Calculated properties

| Compound | Symmetry | Case | Functional | Remark | Result | observed |
|---|---|---|---|---|---|---|
| magnesium sulphide | P6<sub>3</sub>mc, #186 | (10-10) facet, 10.5 Å thin film | r2SCAN+rVV10 | - | E<sub>vac</sub> − E<sub>CBM</sub> 3.77 eV | - |
| InHF<sub>2</sub> | P4/mmm, #123 | - | DFT (PBE) | - | cell length a 4.270 Å; unit-cell parameter c 3.704 Å | - |
| CdSe<sub>2</sub>O<sub>5</sub> | C2/c, #15 | (001) facet, 13.1 Å thin film | CHGNet 0.3.0+D3(BJ) (machine-learned potential) | - | surface energy 0.30 J/m² | - |
| Bi3SbTe6 | Pm | - | MACE-MPA-0+D3(BJ) (machine-learned potential) | - | V/N 33.3 Å³ per atom | - |
| rhombohedral Sb₂SSeTe | R3m | - | MACE-MPA-0+D3(BJ) (machine-learned potential) | - | single-crystal elastic constant C44 23.57 GPa; Hill-averaged Poisson ratio 0.322 | - |
| Zr<sub>2</sub>As<sub>3</sub>Se | P4mm, #99 | neutral arsenic vacancy defect (v<sub>As</sub>) (8-fold site), supercell size: 24 atoms | DFT (PBE) | - | mean outward relaxation of the nearest neighbours around the defect -0.049 Å; maximum change in position of a host atom 0.124 Å | - |
| NiPtSi<sub>2</sub> | Pmc2<sub>1</sub>, #26 | (010) facet, 11.6 Å thin film | DFT (PBEsol) | - | WF 4.78 eV | - |
| TiPd2Te4Se2 | P3m1 | sheet, 2 layers | DFT (PBE) | doubtful | WF 5.27 eV | - |
| Ni<sub>6</sub>Ca<sub>2</sub>P<sub>5</sub> | I4/mmm, #139 | - | revTPSS | - | DOS within ~0.4 eV of E<sub>F</sub> 0.546 states/eV per atom | - |
| CaBGeP | - | film, in (100) orientation,, slab thickness of about 8 Å, indexed in the ordered cell, Ge atoms nearest the surface replaced with Pb | HSEsol | doubtful: this k-mesh is coarse for a metal | WF 3.71 eV | - |
| ordered ZrSnS<sub>3.5</sub>Se<sub>0.5</sub> | P3m1, #156 | antimony atom occupying a tin lattice site (Sb<sub>Sn</sub>) (site 1 of 2), Sb doping level: 16.7% | DFT (PBE) | - | calculated occupied-unoccupied gap 0.000 eV | - |
| MoZrN<sub>2</sub> | P-6m2, #187 | (11-20) facet, 3.7 Å thin film | DFT (PBE) | - | mean nearest-neighbour (NN) spacing 2.043 Å; slab thickness between the outermost nuclei 2.342 Å; shortest interatomic distance 2.034 Å | - |
| Ti2OS2 | P-6m2 | (11-20) surface, 8.4 Å film | DFT (PBEsol) | - | surface energy 0.99 J/m² | - |
| Sc<sub>2</sub>GaBAl<sub>4</sub>N<sub>8</sub> | I-4m2, #119 | - | revPBE | doubtful: it includes the strain energy of another functional's geometry | E<sub>form</sub> -0.86 eV per atom | - |
| hafnium germanate | P2<sub>1</sub>/m, #11 | - | MACE-MPA-0+D3(BJ) (machine-learned potential) | - | E<sub>form</sub> -2.74 eV per atom | - |
| BiSc<sub>2</sub>SbSe<sub>4</sub>Te<sub>2</sub> | Cm, #8 | nanosheet, 1-layer-thick film | PBE+D3(BJ) | - | E<sub>form</sub> -0.85 eV per atom | - |
| CuAgBr2 | R3m | (11-20) surface, 6.1 Å film | DFT (PBEsol) | - | E<sub>vac</sub> − E<sub>CBM</sub> 4.09 eV | - |
| Si<sub>5</sub>C | P3m1, #156 | boron atom occupying a carbon lattice site (B<sub>C</sub>), 1 out of 4 | GFN1-xTB (tight binding) | - | DOS within ~0.4 eV of E<sub>F</sub> 0.159 states/eV per atom | - |
| α-tin(II) selenide | Pnma, #62 | nanosheet, N = 4 layers | rev-vdW-DF2 | doubtful | direction-averaged hole mass m<sub>h</sub> (harmonic mean) 0.273 mₑ | - |
| AuPtFe<sub>6</sub> | P4/mmm, #123 | neutral iron vacancy defect (v<sub>Fe</sub>) (next to 8 Fe and 4 Pt), 32-atom cell, μ<sub>i</sub> = μ<sub>i</sub>(pure element) | DFT (PBEsol) | - | formation energy 1.75 eV | - |
| α-cadmium(II) sulfate | - | (100) facet, 13.2 Å thin film | HSE06@PBE | - | calculated smallest direct gap 4.915 eV | - |
| boron nitride | Fmm2, #42 | nanosheet, 1-layer-thick film | WC | - | calculated smallest direct gap 4.563 eV | BN (hexagonal (h-BN), P63/mmc): smallest direct gap = 6.45 eV (film, doped, 300 K, photocurrent excitation spectroscopy) |
| ordered MgSi<sub>0.5</sub>Ge<sub>0.5</sub>N<sub>2</sub> | Pc, #7 | - | DFT-LDA | - | V/N 11.0 Å³ per atom | - |
| Zn3SiSe | P3m1 | sheet, 3 layers | DFT-LDA | doubtful | WF 4.84 eV | - |